Simulation summary

With r²SCAN+rVV10, we obtain for Y4Ni6TlInGe8 (space group I-42m) a V/N of 17.1 Å3/atom.
Calculations on Hf<sub>2</sub>RuAu<sub>6</sub> (space group C2/m, No. 12) with r2SCAN yield a V/N of 17.5 Å3/atom.
Calculations on Sn<sub>3</sub>SiGe (space group Imm2, No. 44) with PBEsol yield a V/N of 28.7 Å3/atom.
With HSE06, we obtain for Ti<sub>5</sub>Re<sub>3</sub> (space group Pmm2, No. 25) a V/N of 15.7 Å3/atom.
With HSE06, we obtain for ZrGe<sub>2</sub>N<sub>4</sub> (space group I-42d, No. 122) a V/N of 11.7 Å3/atom.
Calculations on Hg<sub>4</sub>ZnSe<sub>2</sub>Te<sub>3</sub> (space group R3m, No. 160) with Stillinger-Weber (force field) yield a V/N of 30.1 Å3/atom.
Calculations on TiRu<sub>2</sub>NiAl<sub>2</sub> (space group P4mm, No. 99) with PET-OMat-S (machine-learned potential) yield a V/N of 13.6 Å3/atom.
With r2SCAN, we obtain for Mg<sub>2</sub>Pb<sub>3</sub>S<sub>4</sub>Se (space group R-3m, No. 166) a V/N of 23.5 Å3/atom.
With r2SCAN, we obtain for Ni7Li4Cu (space group Pm) a V/N of 11.1 Å3/atom.
Calculations on Zr<sub>2</sub>TaNb<sub>2</sub>VN<sub>2</sub> (space group I4mm, No. 107) with PBEsol yield a V/N of 14.5 Å3/atom.
Calculations on MgTlO<sub>6</sub>I (space group P312, No. 149) with r2SCAN yield a V/N of 12.1 Å3/atom.
Calculations on La<sub>4</sub>SbTe<sub>2</sub>S (space group P2/m, No. 10) with PBEsol yield a V/N of 30.8 Å3/atom.
Calculations on HfTiCu (space group P4/nmm) with PBEsol yield a V/N of 16.4 Å3/atom.
When Ta (Im-3m) is measured, the volume is 18.01 Å³/atom (diffraction). Calculations on Ta (space group Im-3m, No. 229) with r2SCAN yield a V/N of 18.1 Å3/atom.
With PBEsol, we obtain for Mg<sub>2</sub>Pd<sub>5</sub>Ag<sub>2</sub>Au<sub>3</sub> (space group C2/m, No. 12) a V/N of 15.7 Å3/atom.
With PBEsol, we obtain for BaBi<sub>2</sub>O<sub>6</sub> (space group P-31m, No. 162) a V/N of 17.3 Å3/atom.
Calculations on Ta<sub>6</sub>NbWC<sub>4</sub>N<sub>4</sub> (space group Fmm2, No. 42) with PET-OMAD-S (machine-learned potential) yield a V/N of 10.8 Å3/atom.
Calculations on Pt<sub>7</sub>Cu<sub>4</sub> (space group P-1, No. 2) with PET-OMAD-S (machine-learned potential) yield a V/N of 13.8 Å3/atom.
With r2SCAN, we obtain for Y<sub>5</sub>AgIn<sub>4</sub> (space group P4/mmm, No. 123) a V/N of 25.9 Å3/atom.
With HSE06, we obtain for Nb<sub>6</sub>ZrV<sub>2</sub>Cr<sub>3</sub> (space group Cmmm, No. 65) a V/N of 15.8 Å3/atom.
Calculations on double perovskite In<sub>2</sub>MnNiO<sub>6</sub> with HSE06 yield a V/N of 10.3 Å3/atom.
Calculations on Sr<sub>4</sub>Cu<sub>4</sub>BiSb<sub>3</sub> (space group Imm2, No. 44) with HSE06 yield a V/N of 26.7 Å3/atom.
Calculations on Ta<sub>8</sub>Nb<sub>2</sub>MoW (space group I4/mmm, No. 139) with r2SCAN yield a V/N of 17.6 Å3/atom.
With PBEsol, we obtain for La2Sc4As2S (space group Cm) a V/N of 23.1 Å3/atom.
With PET-MAD-S 1.6+D3(BJ) (machine-learned potential), we obtain for ZrSe<sub>2</sub>Br<sub>2</sub> (space group P-1, No. 2) a V/N of 27.8 Å3/atom.
Calculations on CdHg<sub>3</sub>S<sub>2</sub>Se<sub>2</sub> (space group Amm2, No. 38) with PBEsol yield a V/N of 27.0 Å3/atom.
With optB88-vdW, we obtain for Sc<sub>6</sub>S<sub>5</sub> (space group C2/m, No. 12) a V/N of 18.6 Å3/atom.
With mBEEF, we obtain for SrCaTi<sub>2</sub>O<sub>6</sub> (space group I-42m, No. 121) a V/N of 11.7 Å3/atom.
Calculations on LaYSb (space group P4/nmm, No. 129) with SevenNet-l3i5 (machine-learned potential) yield a V/N of 31.0 Å3/atom.
Calculations on La<sub>2</sub>RhPdGe<sub>4</sub> (space group Amm2, No. 38) with r2SCAN yield a V/N of 20.9 Å3/atom.
Calculations on Ti<sub>6</sub>V<sub>2</sub>FePt<sub>3</sub>N<sub>3</sub> (space group C2/m, No. 12) with MACE-MPA-0 (machine-learned potential) yield a V/N of 12.9 Å3/atom.
With r2SCAN, we obtain for Sr<sub>2</sub>GeNAs (space group P2<sub>1</sub>/m, No. 11) a V/N of 23.7 Å3/atom.